DFT results

vdW-DF2 gives MnCoNi4 (Pmm2) (under 10 GPa) a computed band gap E_g of 0.00 eV.

HISS+SOC predicts that Al4NP2As (Pmm2) has a computed band gap E_g of 1.87 eV.

LDA gives YPtAuAg (I-4m2) (+1% [001] uniaxial strain) a computed band gap E_g of 0.00 eV.

HSE06+D3 gives trifluoroarsine (AsF3) (Cmcm) a computed band gap E_g of 5.20 eV.

HSE predicts that Cs2AgTaSe4 (Fddd) (+2% [010] uniaxial strain) has a computed band gap E_g of 2.97 eV.

r²SCAN+rVV10 gives Ti2PtS3Se3 (P3m1) (on the lattice of Sn2PtS3Se3) a computed band gap E_g of 0.29 eV.

LDA predicts that LiFeF6 (R-3) (strained +5.4% in shear between [0001] and [11-20]) has a computed band gap E_g of 1.28 eV.

HSE predicts that Pd5In (P4/mmm) has a computed band gap E_g of 0.00 eV.

HSE predicts that Li2MgSnSe3S (P1) has a computed band gap E_g of 2.99 eV.

SCAN gives WMnFeAl (F-43m) a computed band gap E_g of 0.00 eV.

HSE predicts that AuAg2In (I4/mmm) has a computed band gap E_g of 0.00 eV.

In the lab, unstrained Cu2HgGeS4 (high-temperature orthorhombic, Pmn21) shows a band gap of 1.6 eV. HSE gives stannite-type Cu2HgGeS4 (biaxial ε_∥ = -0.5%, (110) plane) a computed band gap E_g of 1.18 eV.

HSEsol predicts that ordered Ge0.625Si0.375 (R3m) (-1.2% [11-20] uniaxial strain) has a computed band gap E_g of 0.85 eV.

HSE gives Ti2InB2 (Cmmm) a computed band gap E_g of 0.00 eV.

vdW-DF-C09 predicts that Mg2ZnCdO4 (I-4) has a computed band gap E_g of 1.54 eV.

r²SCAN+D4 gives ordered Al2Se0.5S2.5 (Cm) a computed band gap E_g of 1.68 eV.

WC predicts that ZrNbCSn (P-3m1) has a computed band gap E_g of 0.00 eV.

ωB97X predicts that LuSbO4 (P2/c) has a computed band gap E_g of 9.24 eV.

HSE12 predicts that NbOsBi (F-43m) (fixed NbOsSb cell) has a computed band gap E_g of 1.24 eV.

RS-DDH gives CdZnSi2SbP3 (P1) (under 2 GPa) a computed band gap E_g of 1.45 eV.

optB88-vdW gives Ti5MoN6 (P-62m) (fixed W5MoN6 cell) a computed band gap E_g of 0.00 eV.

HSE gives GeSn2 (P3m1) (+4.5% [0001] uniaxial strain) a computed band gap E_g of 0.00 eV.

In experiments on unstrained Ca3SiO (Imma), the band gap is 0.87 eV (powder, diffuse reflectance). N12-SX gives Ca3SiO (Imma) (fixed Sr3SiO cell) a computed band gap E_g of 0.83 eV.

GW (G0W0 from PBEsol) predicts that B7NP6 (I-4m2) has a computed band gap E_g of 1.12 eV.

TPSSh predicts that CuAuZnGeSe4 (I-4) has a computed band gap E_g of 0.44 eV.

HSE gives B4Al2N3P3 (C222) a computed band gap E_g of 0.21 eV.

optPBE-vdW predicts that BaSr2Tl3S3Cl3 (Cm) has a computed band gap E_g of 2.70 eV.

LDA predicts that Sc3Pd2Zn (P4/mmm) has a computed band gap E_g of 0.00 eV.

HSE predicts that rubidium cadmium trichloride (RbCdCl3) (P63/mmc) (biaxial ε_∥ = +1.5%, (10-10) plane) has a computed band gap E_g of 4.85 eV.

vdW-DF3-opt2 gives ordered Ta0.5Nb1.5Se (P4mm) (biaxial ε_∥ = -3%, (001) plane) a computed band gap E_g of 0.00 eV.

HSE12s predicts that Mo4WRu (P4/mmm) has a computed band gap E_g of 0.00 eV.

HSE gives ordered Sc0.875Al0.125N (P4/mmm) a computed band gap E_g of 0.96 eV.